- In2Au2Sn (space group P-3m1), Ga substituting for Au, 1 in 12: DFT-PBEsol ΔE_sub 0.43 eV
- Sr2AlBiO6 (space group I4/m), neutral O vacancy (VO) (6-fold site), vs. pure elements, 30 atoms/cell: DFT-r2SCAN formation energy E_f 2.83 eV
- Mn8Co (101) (space group I4/mmm), 9.4 Å thick: DFT-PBEsol (remark: doubtful) work function 4.16 eV
- tin ditelluride (0001) (space group P-3m1), 11.4 Å thick: DFT-PBEsol work function 4.91 eV
- ScIn2Se4 (space group R-3m), 2D sheet, 2-layer: BEEF-vdW cleavage energy 0.18 J/m²
- VMo (110) (space group Pm-3m), 6.4 Å thick: DFT (LDA) (remark: doubtful: it includes the strain energy of another functional's geometry) γ_surf 3.36 J/m²
- Ca3Ni2Sn4 (010) (space group C2/m), 6.8 Å thick: DFT-HSE06 electronic DOS in a window of about ±0.2 eV centered on the Fermi energy 0.355 states/eV per atom
- MnSn4Te5 (space group I4), neutral Te vacancy (VTe) (next to 1 Mn and 5 Sn), vs. pure elements, 30 atoms/cell: PET-OMat-S (machine-learned potential) (remark: not the ground state) formation energy E_f 1.56 eV
- In5Ga2P5As2 (space group Imm2), neutral Ga vacancy (VGa) (next to 4 P), supercell size: 28 atoms: DFT-HSE06 calculated maximum bandgap in the neighbourhood of the Fermi energy 1.014 eV, calculated HOMO-LUMO gap 0.000 eV
- CaCoGa4 (space group Pmma): DFT-PBEsol (remark: without LO-TO splitting) top zone-centre optical mode 343 cm⁻¹
- Rb2ReCl6 (space group Fm-3m): LDA (VWN) (remark: not the ground state) maximum local spin moment 1.866 μB
- VCo5Zn2 (space group I4/mmm), neutral Zn vacancy (Vac_Zn), vs. pure elements, 32 atoms/cell: PET-OMat-S (machine-learned potential) formation energy E_f 1.57 eV
- Y3IrPd2Al3 (10-10) (space group P-62m), 6.0 Å thick: r2SCAN+SOC electronic DOS in a window of about ±0.2 eV centered on the Fermi energy 0.531 states/eV per atom
- Mg2RuSn (space group P63/mmc), (0001) surface, 8.6 Å film: DFT-r2SCAN γ_surf 0.92 J/m²
- InAl4P2As3 (space group I-4m2): SCAN+rVV10 calculated maximum bandgap in the neighbourhood of the Fermi energy 1.560 eV, calculated HOMO-LUMO gap 1.560 eV
- Lu3In3Te2Se4 (space group P1): PET-OMAD-S (machine-learned potential) volume 28.1 Å³ per atom
- LaY5Bi6 (space group C2/m), Ge-on-Bi substitution (GeBi) (site 2 of 2), substitution level 1/18: optB88-vdW electronic DOS in a window of about ±0.4 eV centered on the Fermi energy 0.212 states/eV per atom
- strontium tin oxide (space group Imma), Ce-on-Sr substitution (CeSr), 25% Ce-doped: mBEEF (remark: doubtful: the moment doesn't fit the electron count, so bands are partly filled on this k-mesh) calculated maximum bandgap in the neighbourhood of the Fermi energy 2.163 eV, calculated HOMO-LUMO gap 0.000 eV; vs measured: undoped SrSnO3 (Pnma): band gap 4.1 eV
- gallium orthotantalate (space group C2/m): DFT (LDA) calculated direct gap Eg,dir 3.878 eV
- ThRhSb (110) (space group F-43m), 4.7 Å thick: DFT-r2SCAN EA 2.92 eV
- KScO2 (space group P63/mmc): DFT-HSE06 volume 13.7 Å³ per atom
- Hf2VS4Te2 (space group C2/m): rev-vdW-DF2 electronic DOS in a window of about ±0.4 eV centered on the Fermi energy 0.475 states/eV per atom, spin polarization P close to the Fermi level 57.85 %, maximum local spin moment 1.350 μB
- Y3Ru2Ge4 (space group C2/m), (010) surface, 8.6 Å film: DFT-HSE06 (remark: doubtful: it includes the strain energy of another functional's geometry) γ_surf 1.61 J/m²
- ordered Hf0.25Zr0.75O2 (space group C222): DFT-r2SCAN volume 14.2 Å³ per atom